Measurements on La2O3 (P-3m1) find a highest zone-centre phonon of 408 cm⁻¹ (single crystal, Raman spectroscopy). Within r2SCAN, harmonic, hexagonal La<sub>2</sub>O<sub>3</sub> (P-3m1) is found to have a lowest optical phonon at Γ (negative if imaginary) by r2SCAN of 102 cm⁻¹, a highest phonon at Γ without the LO shift by r2SCAN of 441 cm⁻¹, a lowest phonon among the waves that double the cell (negative if imaginary) by r2SCAN of 62 cm⁻¹, a most imaginary phonon (negative, or 0 if there is none) by r2SCAN of 0 cm⁻¹, a top of the phonon spectrum by r2SCAN of 558 cm⁻¹ and a mean phonon frequency by r2SCAN of 253 cm⁻¹. Nb<sub>2</sub>BS MAX phase was studied in r2SCAN, harmonic, where its lowest optical phonon at Γ (negative if imaginary) by r2SCAN equals 105 cm⁻¹, its highest phonon at Γ without the LO shift by r2SCAN equals 664 cm⁻¹, its lowest phonon among the waves that double the cell (negative if imaginary) by r2SCAN equals 66 cm⁻¹, its most imaginary phonon (negative, or 0 if there is none) by r2SCAN equals 0 cm⁻¹, its top of the phonon spectrum by r2SCAN equals 664 cm⁻¹ and its mean phonon frequency by r2SCAN equals 320 cm⁻¹. Within r2SCAN+rVV10, harmonic, Rb<sub>2</sub>TeS<sub>4</sub> (C2/m) is found to have a lowest optical phonon at Γ (negative if imaginary) by r2SCAN of 43 cm⁻¹, a highest phonon at Γ without the LO shift by r2SCAN of 480 cm⁻¹, a lowest phonon among the waves that double the cell (negative if imaginary) by r2SCAN of 33 cm⁻¹, a most imaginary phonon (negative, or 0 if there is none) by r2SCAN of 0 cm⁻¹, a top of the phonon spectrum by r2SCAN of 481 cm⁻¹ and a mean phonon frequency by r2SCAN of 155 cm⁻¹. CaSb2F8 (C2) was studied in r2SCAN+rVV10, harmonic, where its lowest optical phonon at Γ (negative if imaginary) by r2SCAN equals 27 cm⁻¹, its highest phonon at Γ without the LO shift by r2SCAN equals 563 cm⁻¹, its lowest phonon among the waves that double the cell (negative if imaginary) by r2SCAN equals -15 cm⁻¹, its most imaginary phonon (negative, or 0 if there is none) by r2SCAN equals -38 cm⁻¹ and its top of the phonon spectrum by r2SCAN equals 597 cm⁻¹. Within r2SCAN, harmonic, LiSr<sub>2</sub>GaAs<sub>2</sub>F<sub>2</sub> (P-4m2) is found to have a lowest optical phonon at Γ (negative if imaginary) by r2SCAN of 78 cm⁻¹, a highest phonon at Γ without the LO shift by r2SCAN of 392 cm⁻¹, a lowest phonon among the waves that double the cell (negative if imaginary) by r2SCAN of 47 cm⁻¹, a most imaginary phonon (negative, or 0 if there is none) by r2SCAN of 0 cm⁻¹, a top of the phonon spectrum by r2SCAN of 408 cm⁻¹ and a mean phonon frequency by r2SCAN of 198 cm⁻¹. NaCl-type ThN was studied in r2SCAN, harmonic, where its lowest optical phonon at Γ (negative if imaginary) by r2SCAN equals 357 cm⁻¹, its highest phonon at Γ without the LO shift by r2SCAN equals 357 cm⁻¹, its lowest phonon among the waves that double the cell (negative if imaginary) by r2SCAN equals 93 cm⁻¹, its most imaginary phonon (negative, or 0 if there is none) by r2SCAN equals 0 cm⁻¹, its top of the phonon spectrum by r2SCAN equals 383 cm⁻¹ and its mean phonon frequency by r2SCAN equals 216 cm⁻¹. Sc<sub>4</sub>SbTe<sub>3</sub> (P6<sub>3</sub>/mmc) was studied in r2SCAN, harmonic, where its lowest optical phonon at Γ (negative if imaginary) by r2SCAN equals 40 cm⁻¹, its highest phonon at Γ without the LO shift by r2SCAN equals 222 cm⁻¹, its lowest phonon among the waves that double the cell (negative if imaginary) by r2SCAN equals 20 cm⁻¹, its most imaginary phonon (negative, or 0 if there is none) by r2SCAN equals 0 cm⁻¹, its top of the phonon spectrum by r2SCAN equals 222 cm⁻¹ and its mean phonon frequency by r2SCAN equals 146 cm⁻¹. Within r2SCAN, harmonic, RbKSiO3 (Ama2) is found to have a lowest optical phonon at Γ (negative if imaginary) by r2SCAN of 67 cm⁻¹, a highest phonon at Γ without the LO shift by r2SCAN of 1021 cm⁻¹, a lowest phonon among the waves that double the cell (negative if imaginary) by r2SCAN of -46 cm⁻¹, a most imaginary phonon (negative, or 0 if there is none) by r2SCAN of -46 cm⁻¹ and a top of the phonon spectrum by r2SCAN of 1086 cm⁻¹. Within r2SCAN, harmonic, Sc<sub>4</sub>SiS<sub>2</sub> (Cmcm) is found to have a lowest optical phonon at Γ (negative if imaginary) by r2SCAN of -62 cm⁻¹, a highest phonon at Γ without the LO shift by r2SCAN of 390 cm⁻¹, a lowest phonon among the waves that double the cell (negative if imaginary) by r2SCAN of -68 cm⁻¹, a most imaginary phonon (negative, or 0 if there is none) by r2SCAN of -68 cm⁻¹ and a top of the phonon spectrum by r2SCAN of 391 cm⁻¹. Within r2SCAN, harmonic, L12 CoNi<sub>3</sub> (Pm-3m) is found to have a lowest optical phonon at Γ (negative if imaginary) by r2SCAN of 208 cm⁻¹, a highest phonon at Γ without the LO shift by r2SCAN of 287 cm⁻¹, a lowest phonon among the waves that double the cell (negative if imaginary) by r2SCAN of 150 cm⁻¹, a most imaginary phonon (negative, or 0 if there is none) by r2SCAN of 0 cm⁻¹, a top of the phonon spectrum by r2SCAN of 297 cm⁻¹ and a mean phonon frequency by r2SCAN of 204 cm⁻¹. SrH(OH) (P4/nmm) was studied in r2SCAN, harmonic, where its lowest optical phonon at Γ (negative if imaginary) by r2SCAN equals 88 cm⁻¹, its highest phonon at Γ without the LO shift by r2SCAN equals 3636 cm⁻¹, its lowest phonon among the waves that double the cell (negative if imaginary) by r2SCAN equals 45 cm⁻¹, its most imaginary phonon (negative, or 0 if there is none) by r2SCAN equals 0 cm⁻¹, its top of the phonon spectrum by r2SCAN equals 3638 cm⁻¹ and its mean phonon frequency by r2SCAN equals 717 cm⁻¹. Within r2SCAN, harmonic, LiPtBi (F-43m) is found to have a lowest optical phonon at Γ (negative if imaginary) by r2SCAN of 128 cm⁻¹, a highest phonon at Γ without the LO shift by r2SCAN of 290 cm⁻¹, a lowest phonon among the waves that double the cell (negative if imaginary) by r2SCAN of 36 cm⁻¹, a most imaginary phonon (negative, or 0 if there is none) by r2SCAN of 0 cm⁻¹, a top of the phonon spectrum by r2SCAN of 299 cm⁻¹ and a mean phonon frequency by r2SCAN of 153 cm⁻¹. Within r2SCAN+rVV10, harmonic, Ag<sub>2</sub>ZnSiTe<sub>4</sub> (I-4) is found to have a lowest optical phonon at Γ (negative if imaginary) by r2SCAN of 25 cm⁻¹, a highest phonon at Γ without the LO shift by r2SCAN of 339 cm⁻¹, a lowest phonon among the waves that double the cell (negative if imaginary) by r2SCAN of 26 cm⁻¹, a most imaginary phonon (negative, or 0 if there is none) by r2SCAN of 0 cm⁻¹, a top of the phonon spectrum by r2SCAN of 355 cm⁻¹ and a mean phonon frequency by r2SCAN of 132 cm⁻¹. Within r2SCAN, harmonic, Ti<sub>2</sub>SnO<sub>6</sub> (P4<sub>2</sub>/mnm) is found to have a lowest optical phonon at Γ (negative if imaginary) by r2SCAN of -63 cm⁻¹, a highest phonon at Γ without the LO shift by r2SCAN of 793 cm⁻¹, a lowest phonon among the waves that double the cell (negative if imaginary) by r2SCAN of -67 cm⁻¹, a most imaginary phonon (negative, or 0 if there is none) by r2SCAN of -67 cm⁻¹ and a top of the phonon spectrum by r2SCAN of 798 cm⁻¹. pyrite-type OsS<sub>2</sub> was studied in r2SCAN, harmonic, where its lowest optical phonon at Γ (negative if imaginary) by r2SCAN equals 140 cm⁻¹, its highest phonon at Γ without the LO shift by r2SCAN equals 460 cm⁻¹, its lowest phonon among the waves that double the cell (negative if imaginary) by r2SCAN equals 100 cm⁻¹, its most imaginary phonon (negative, or 0 if there is none) by r2SCAN equals 0 cm⁻¹, its top of the phonon spectrum by r2SCAN equals 471 cm⁻¹ and its mean phonon frequency by r2SCAN equals 300 cm⁻¹. Sr<sub>3</sub>Ga<sub>2</sub>O<sub>6</sub> (I4/mmm) was studied in r2SCAN, harmonic, where its lowest optical phonon at Γ (negative if imaginary) by r2SCAN equals 86 cm⁻¹, its highest phonon at Γ without the LO shift by r2SCAN equals 651 cm⁻¹, its lowest phonon among the waves that double the cell (negative if imaginary) by r2SCAN equals 52 cm⁻¹, its most imaginary phonon (negative, or 0 if there is none) by r2SCAN equals 0 cm⁻¹, its top of the phonon spectrum by r2SCAN equals 696 cm⁻¹ and its mean phonon frequency by r2SCAN equals 290 cm⁻¹.